Q: What does DFT (PBE) give for PdCo (space group P3m1)?
A: The density of states within about 0.2 eV of the Fermi energy is 1.034 states/eV per atom, the spin polarization ratio near the Fermi energy is -69.87 % and the highest spin magnetic moment among all atomic sites is 2.044 μB.
As measured, PdCo (alloy, Fm-3m) has an ordered moment of 2 μB (for Co, neutron diffuse scattering).

Q: What does DFT (PBE) give for HfZrN2 (space group Pmmn) (lattice fixed to that of ZrTiN2)?
A: The density of states within about 0.2 eV of the Fermi energy is 0.288 states/eV per atom.

Q: What does DFT (PBEsol) give for MnCr2Se4 (space group C2/m) (remark: doubtful)?
A: The density of states within about 0.2 eV of the Fermi energy is 0.268 states/eV per atom and the spin polarization ratio near the Fermi energy is 33.36 %.

Q: What does r2SCAN meta-GGA give for MoTiSe2S2 (space group P-6m2) ((0001)-plane biaxial strain: -3%)?
A: The density of states within about 0.2 eV of the Fermi energy is 0.212 states/eV per atom.

Task: estimate the r2SCAN meta-GGA result for LaPd2As2 (space group P4/mmm).
Answer: density of states within about 0.2 eV of the Fermi energy 0.336 states/eV per atom

Q: What does DFT (PBE) give for Si3CGe2 (space group Imm2) (uniaxial strain ε = -2% along [010])?
A: The density of states within about 0.2 eV of the Fermi energy is 0.081 states/eV per atom, the energy difference ΔE with respect to the unstrained lattice is 4.503 meV atom⁻¹ and the applied uniaxial stress (σ > 0 for tension) is -4.077 GPa.

Task: estimate the DFT (PBE) result for NbTiSi4 (space group Amm2) ((001) biaxial strain, ε_∥ = -4.5%, ε_⊥ = 0).
Answer: density of states within about 0.2 eV of the Fermi energy 0.417 states/eV per atom, energy difference ΔE with respect to the unstrained lattice 86.28 meV atom⁻¹ and direction-averaged in-plane stress σ_ip (positive for tension) -23.16 GPa

Task: estimate the DFT-LDA result for GaBAsSb (space group P3m1).
Answer: density of states within about 0.2 eV of the Fermi energy 0.403 states/eV per atom and mean magnitude of the group velocity on the Fermi surface 8.452 10⁵ m/s

Q: What does r2SCAN meta-GGA give for PtCoRuSi6 (space group Imm2) ((100)-plane biaxial strain: +1%)?
A: The density of states within about 0.2 eV of the Fermi energy is 0.376 states/eV per atom.

Q: What does DFT (PBE) give for MnTiSr2Te6 (space group P-3m1)?
A: The density of states within about 0.2 eV of the Fermi energy is 0.609 states/eV per atom, the spin polarization ratio near the Fermi energy is 18.48 % and the highest spin magnetic moment among all atomic sites is 3.428 μB.

Task: estimate the DFT (PBE) result for GeSiCSn (space group R3m).
Answer: density of states within about 0.2 eV of the Fermi energy 0.194 states/eV per atom

Task: estimate the PBE+D3(BJ) result for MoWNbS6 (space group Cm) ((100)-plane biaxial strain: +1%).
Answer: density of states within about 0.2 eV of the Fermi energy 0.334 states/eV per atom, energy difference ΔE with respect to the unstrained lattice 1.300 meV atom⁻¹ and direction-averaged in-plane stress σ_ip (positive for tension) 1.319 GPa

Q: What does DFT-LDA give for Si2CSn (space group R3m) (pressurized to 4 GPa)?
A: The density of states within about 0.2 eV of the Fermi energy is 0.241 states/eV per atom and the mean magnitude of the group velocity on the Fermi surface is 10.61 10⁵ m/s.

Q: What does r2SCAN+D4 give for AgLi3 (space group Fm-3m)?
A: The density of states within about 0.2 eV of the Fermi energy is 0.347 states/eV per atom and the mean magnitude of the group velocity on the Fermi surface is 8.116 10⁵ m/s.

Q: What does vdW-DF give for Zn4PbSe5 (space group I4/mmm) (pressurized to 6 GPa)?
A: The density of states within about 0.2 eV of the Fermi energy is 0.147 states/eV per atom.

Task: estimate the DFT-LDA result for famatinite-type Cu3AsSe4 (pressurized to 6 GPa).
Answer: density of states within about 0.2 eV of the Fermi energy 0.238 states/eV per atom